{"formula": "chalcopyrite zinc silicon diarsenide", "xc": "r2SCAN+D4", "volume [Å³ per atom]": 21}
{"formula": "Be2C", "sg": "Fm-3m", "xc": "optB86b-vdW", "elastic constant C33 [GPa]": 575, "elastic constant C44 [GPa]": 207, "elastic constant C66 [GPa]": 207}
{"formula": "KTaO3", "sg": "Pm-3m", "experimental value": "band gap 3.5 eV (perovskite, approximate)", "xc": "optB88-vdW", "theoretical band gap [eV]": 2.2}
{"formula": "rubidium metaborate", "sg": "R3̄c", "experimental value": "a = 13.21, c = 7.78 Å", "xc": "vdW-DF3-opt2", "lattice constant a [Å]": 13.188, "lattice constant c [Å]": 7.550}
{"formula": "argyrodite (Ag₈GeS₆)", "experimental value": "volume 19.99 Å³/atom (diffraction)", "xc": "DFT-PBE", "remark": "it relaxed far from the starting structure", "volume [Å³ per atom]": 21}
{"formula": "olivine-type beryllium aluminium oxide", "experimental value": "band gap 9.0 eV (chrysoberyl, single crystal)", "xc": "vdW-DF-cx", "theoretical least direct gap [eV]": 6.36}
{"formula": "eta-AuSn4", "sg": "Ccce", "experimental value": "AuSn4 (η, Aea2): formation enthalpy -38.7 kJ/mol (273 K)", "xc": "optB88-vdW", "formation energy [eV per atom]": -0.1}
{"formula": "OsO4", "sg": "C2/c", "xc": "DFT (r2SCAN)", "lattice constant a [Å]": 9.423, "lattice constant b [Å]": 4.479, "lattice constant c [Å]": 8.571}
{"formula": "BaV₂O₆·H₂O", "sg": "P2₁2₁2₁", "xc": "PBE+U", "lattice constant a [Å]": 7.456, "lattice constant b [Å]": 9.089, "lattice constant c [Å]": 10.301}
{"formula": "LuNi2B2C", "sg": "I4/mmm", "experimental value": "C33 306.8 GPa (77 K, ultrasonic phase method), C44 59.7 GPa (77 K, ultrasonic phase method), C66 157.1 GPa (77 K, ultrasonic phase method)", "xc": "r2SCAN+rVV10", "elastic constant C33 [GPa]": 341, "elastic constant C44 [GPa]": 62.4, "elastic constant C66 [GPa]": 160}
{"formula": "zinc cobaltite", "sg": "Fd3̄m", "xc": "DFT (LDA)", "remark": "the highest of several", "LO phonon at Γ [cm⁻¹]": 668}
{"formula": "tetragonal tungsten silicide", "experimental value": "formation enthalpy -22.168 kcal/mol (298 K)", "xc": "revTPSS", "formation energy [eV per atom]": -0.5}
{"formula": "Mg3(BO3)2", "sg": "Pnnm", "xc": "r2SCAN+D3", "theoretical least direct gap [eV]": 6.63}
{"formula": "CeCoIn₅", "sg": "P4/mmm", "experimental value": "bulk modulus 78.2 GPa (tetragonal HoCoGa5 type, powder, 295 K, high-pressure x-ray diffraction)", "xc": "r2SCAN+rVV10", "bulk modulus [GPa]": 70}
{"formula": "La3S4", "sg": "I-43d", "experimental value": "a = 8.748 Å (Th3P4 type)", "xc": "r2SCAN+rVV10", "lattice constant a [Å]": 8.719}
{"formula": "L12 Cu₃Au", "experimental value": "bulk modulus 152 GPa", "xc": "hybrid DFT (HSE06)", "bulk modulus [GPa]": 135}
{"formula": "palladium(II) iodate", "sg": "Pbca", "case": "geometry optimized at the r²SCAN+rVV10 level", "xc": "CAM-B3LYP", "theoretical least direct gap [eV]": 6.31}
{"formula": "double perovskite Ca₂InNbO₆", "xc": "r2SCANh", "theoretical least direct gap [eV]": 5.16}
{"formula": "D024 ZrPd₃", "experimental value": "formation enthalpy -338 kJ/mol", "xc": "revTPSS", "formation energy [eV per atom]": -0.8}
{"formula": "yttrium manganate", "sg": "P6₃cm", "experimental value": "YMnO3 (hexagonal, P63cm): saturation moment per atom 0.04 μB (in a saturating field, average per Mn over oxygen-deficient strained film on Al2O3 with coexisting ferromagnetic and antiferromagnetic regions, SQUID magnetometry)", "xc": "RPBE", "magnetic moment [μB per atom]": 0.3}
{"formula": "anti-ReO3 tricopper nitride", "xc": "SCAN", "remark": "the highest polar mode's", "TO phonon at Γ [cm⁻¹]": 678}
{"formula": "MoPt2-type VPt₂", "sg": "Immm", "experimental value": "formation enthalpy -111.6 kJ/mol (direct synthesis calorimetry at 1473 K)", "xc": "PET-OMat (a learned potential that was trained on PBE), at its own relaxed structure and not DFT's", "formation energy [eV per atom]": -0.6}
{"formula": "skutterudite cobalt triphosphide", "experimental value": "a = 7.707 Å", "xc": "rVV10", "lattice constant a [Å]": 7.806}
{"formula": "Sc3CrO6", "sg": "R-3", "xc": "revPBE", "volume [Å³ per atom]": 12}